Computed values

DFT-PBE run on ordered Ta1.5Nb0.5S5 [P4mm], at 4 GPa finished: a-axis length = 6.503 Å, c = 10.49 Å, mass per unit volume = 3.580 g/cm³, average nearest-neighbor distance = 2.286 Å, smallest first-neighbour distance of sulfur = 2.221 Å, longest S bond length in the first coordination shell = 2.337 Å
DFT-PBE run on O5VW [I4mm] finished: a-axis length = 5.129 Å, c = 8.998 Å, mass per unit volume = 4.416 g/cm³, average nearest-neighbor distance = 1.831 Å, smallest first-neighbour distance of vanadium = 1.807 Å, longest V bond length in the first coordination shell = 1.844 Å
DFT-PBEsol run on NiRuSi4 [R-3m], at 4.5 GPa finished: a-axis length = 3.824 Å, c = 19.26 Å, mass per unit volume = 5.557 g/cm³, average nearest-neighbor distance = 2.330 Å, smallest first-neighbour distance of ruthenium = 2.387 Å, longest Ru bond length in the first coordination shell = 2.428 Å
rev-vdW-DF2 run on Ge2PbSnTe5 [P3m1], ε_biax = -1% in the (0001) plane finished: a-axis length = 4.232 Å, c = 17.43 Å, mass per unit volume = 6.813 g/cm³, average nearest-neighbor distance = 2.960 Å, smallest first-neighbour distance of lead = 3.027 Å, longest Pb bond length in the first coordination shell = 3.027 Å
DFT-PBE run on ScInGaAlO6 [R3], +3% biaxial strain in the (0001) plane finished: a-axis length = 5.373 Å, c = 13.46 Å, mass per unit volume = 5.219 g/cm³, average nearest-neighbor distance = 1.997 Å, smallest first-neighbour distance of scandium = 2.127 Å, longest Sc bond length in the first coordination shell = 2.208 Å
DFT-PBEsol run on TiSn2S6, sheet finished: a-axis length = 3.551 Å, lattice parameter b = 18.70 Å, average nearest-neighbor distance = 2.490 Å, separation of the outermost nuclei along the surface normal = 2.961 Å
DFT-PBE run on Hf2O8TaZr [Pmm2] finished: a-axis length = 3.593 Å, lattice parameter b = 3.596 Å, c = 10.38 Å, mass per unit volume = 9.376 g/cm³, average nearest-neighbor distance = 2.065 Å, smallest first-neighbour distance of tantalum = 2.044 Å
PBE+D3(BJ) run on 2H-tungsten diselenide, ε_biax = -4.5% in the (0001) plane finished: a-axis length = 3.133 Å, c = 13.03 Å, mass per unit volume = 10.25 g/cm³, average nearest-neighbor distance = 2.513 Å, smallest first-neighbour distance of selenium = 2.513 Å, longest Se bond length in the first coordination shell = 2.513 Å; vs measured: unstrained WSe2 (2H hexagonal, P63/mmc): a = 3.282, c = 12.96 Å (quoted from earlier work); unstrained WSe2 (hexagonal, P63/mmc): density = 9.2 g/cm³ (298 K)
DFT-PBE run on Mn2NiSn [Ama2] finished: a-axis length = 4.267 Å, lattice parameter b = 9.382 Å, c = 5.571 Å, mass per unit volume = 8.557 g/cm³, average nearest-neighbor distance = 2.509 Å
DFT-PBEsol run on 27R-SiC [R3m] finished: a-axis length = 3.078 Å, c = 67.99 Å, mass per unit volume = 3.223 g/cm³, average nearest-neighbor distance = 1.884 Å, min. NN distance for Si = 1.883 Å; vs measured: a = 3.073, c = 67.86 Å (27R), density = 3.21 g/cm³ (27R)
DFT-PBE run on L10 PtZn [P4/mmm], -2.4% biaxial strain in the (001) plane finished: a-axis length = 2.806 Å, c = 3.659 Å, mass per unit volume = 15.02 g/cm³, average nearest-neighbor distance = 2.699 Å, smallest first-neighbour distance of platinum = 2.699 Å, longest Pt bond length in the first coordination shell = 2.806 Å; vs measured: unstrained PtZn (P4/mmm): a = 2.864, c = 3.51 Å (diffraction)
DFT-PBE run on AgCo2Ni [F-43m], at 10 GPa finished: a-axis length = 5.784 Å, mass per unit volume = 9.764 g/cm³, average nearest-neighbor distance = 2.504 Å, average of the 8 shortest interatomic distances from the Co site = 2.504 Å